DFT results

A 2D slab of NaCN4H3O in Pmma, No. 51 (1L) was studied in r2SCAN+D3(BJ), where its calculated band gap equals 5.55 eV.
Within PBEsol, Au2 In3(0001) in P63/mmc, No. 194 (slab thickness = 19.9 Å) is found to have a calculated band gap of 0.00 eV.
Ni1 Pt3(110) in Pmmm, No. 47 (slab thickness = 6.6 Å) was studied in r2SCAN, where its calculated band gap equals 0.00 eV.
Cs3 Hf4 K1 Te8 in R3m, No. 160 was studied in HSE06, where its calculated band gap equals 0.00 eV.
The (010) surface of Pb3CdSeTe3 in Cm (8.8 Å film) was studied in r2SCAN, where its calculated band gap equals 1.05 eV.
pyrochlore scandium disilicate in Fd-3m, No. 227 was studied in HSE06, where its calculated band gap equals 5.67 eV.
Within HSEsol, Cu5 Pd3 in Cmmm, No. 65 is found to have a calculated band gap of 0.00 eV.
TaW4Mo in P21/m was studied in optB88-vdW, where its calculated band gap equals 0.00 eV.
Mg4 Se1 Te3 in R3m, No. 160 was studied in HSE06, where its calculated band gap equals 2.80 eV.
Within HSEsol, La1 Se3 Yb1 in Cmcm, No. 63 (remark: 4f levels left out) is found to have a calculated band gap of 1.10 eV.
C5 Ti3 V2(010) in C2/m, No. 12 (slab thickness = 6.3 Å) was studied in HSE06, where its calculated band gap equals 0.00 eV.
Ag2 Ba2 Ca3(110) in C2/m, No. 12 (slab thickness = 8.4 Å) was studied in WC, where its calculated band gap equals 0.00 eV.
Cs3 Cu1 Rb2 Sb2(10-10) in R-3m, No. 166 (slab thickness = 9.0 Å) was studied in HISS (remark: doubtful: the gap is so narrow that the bands may be crossed or inverted), where its calculated band gap equals 0.11 eV.
In the lab, bulk Lu2O3 (Ia-3) shows a band gap of 5.79 eV (optical spectra). Within HSE03, lutetia(0001) in R-3c, No. 167 (slab thickness = 9.8 Å) is found to have a calculated band gap of 3.10 eV.
The (001) surface of V11Fe in Immm (6.2 Å film) was studied in HSE06, where its calculated band gap equals 0.00 eV.
Ge1 Ni2 Zn2(10-10) in P-3m1, No. 164 (slab thickness = 13.6 Å) was studied in PBEsol+DMFT, where its calculated band gap equals 0.00 eV.
Within r2SCAN, H1 K1 Na1 P1(11-20) in P3m1, No. 156 (slab thickness = 9.9 Å) is found to have a calculated band gap of 1.07 eV.
C2 Hf3 N3 Ti2(010) in Imm2, No. 44 (slab thickness = 8.9 Å) was studied in HSE12, where its calculated band gap equals 0.00 eV.
Within HSE06, the (010) surface of Zr6FeCo5 in Cmmm (20.0 Å film) is found to have a calculated band gap of 0.00 eV.
Within HSE06, As1 Ni5(110) in C2/m, No. 12 (slab thickness = 4.1 Å) is found to have a calculated band gap of 0.00 eV.
The (110) surface of HgZnSeTe in Pmn21 (7.7 Å film) was studied in HSE06, where its calculated band gap equals 1.94 eV.
Within HSE06, SrS2O in Aea2 is found to have a calculated band gap of 2.49 eV.
Au2 Ta1 in Cmmm, No. 65 was studied in HSE12s, where its calculated band gap equals 0.00 eV.
Within HSEsol, the (100) surface of Sn2GeSi2 in C2/m (10.4 Å film, hydrogen-capped) is found to have a calculated band gap of 0.62 eV.